DFT results

In the lab, Fe0.5Co0.5 (B2, Pm-3m) at ambient pressure shows an ordered moment of 3 μB (for Fe, ordered alloy, approximate value, polarised neutron diffraction). At the r²SCAN level, Co1 Fe1 in Pm-3m (P = 6 GPa) shows a DOS within ~0.2 eV of EF of 0.354 states/eV per atom, a spin polarization near EF of -22.46 % and a maximum atom-resolved spin moment of 3.065 Bohr magnetons.
At the GGA-PBEsol level, a nanosheet of Ag1 Bi1 Cl4 (+4% uniaxial strain along the shortest lattice vector, other dimensions fixed) shows a strain energy of 5.447 meV/atom and a σ2D (uniaxial, tensile positive) of 0.995 N/m.
As measured, SiO2 (P3121) has a band gap of 8.6 eV (XPS valence edge plus core-level electron energy loss onset). At the AM05 level, SiO2 in P6222 shows a theoretical electronic band gap of 5.63 eV.
At the B3LYP level, Al3 As2 P1 in Imm2 (P = 6 GPa) shows a theoretical electronic band gap of 2.84 eV.
At the PBE+D3(BJ) level, Cd3 S4 Zn1 in Cm (under uniaxial strain of +1% in the [001] direction) shows a strain energy of 0.397 meV/atom and a uniaxial stress (tension positive) of 0.533 GPa.
When V1 Zn3 (Pm-3m) is measured, the volume is 14.24 Å³/atom (diffraction). At the WC level, V1 Zn3 in Pm-3m shows a cell volume per atom of 13.3 Å³/atom.
Experiment gives unstrained C (diamond) a band gap of 5.5 eV (indirect, CVD diamond, EELS). According to GGA-PBEsol, C in Ia-3 (+2.4% biaxial strain in the (110) plane) has a theoretical electronic band gap of 2.34 eV.
At the GGA-PBEsol level, Ca1 O6 Sr1 Zr2 in Fm-3m (remark: doubtful) shows a direction-averaged hole mass mh (harmonic mean) of 1.248 m_0.
At the GGA-PBEsol level, N3 P1 W1 in Amm2 ((010) plane strained biaxially by -1%) shows a cell volume per atom of 13.2 Å³/atom.
According to GGA-PBE, Ge2 Ni2 Sr1 in I4/mmm has a formation energy from the elements of -0.50 eV/atom.
According to GGA-PBEsol, Hg2 Se1 Te1 in P2 has a formation energy from the elements of -0.13 eV/atom.
According to AM05, As4 In5 Sb1 in I-4m2 (remark: doubtful: it includes the strain energy of another functional's geometry) has a formation energy from the elements of -0.18 eV/atom.
According to GGA-PBEsol, Ba2 Ca1 O6 Te1 in I4/m has a static εr of 18.2.
According to PBE+D3(BJ), Mo2 S3 Se1 in P3m1 (P = 1.5 GPa) has a cell volume per atom of 17.4 Å³/atom.
In the lab, GeO2 (P3221) shows a band gap of 6.6 eV (hexagonal, quartz type). At the GGA-PBE level, hexagonal GeO2 shows a theoretical electronic band gap of 3.22 eV.
According to TPSS, Cu4 Nb2 Ta1 Ti1 in P4mm has a DOS within ~0.2 eV of EF of 0.769 states/eV per atom.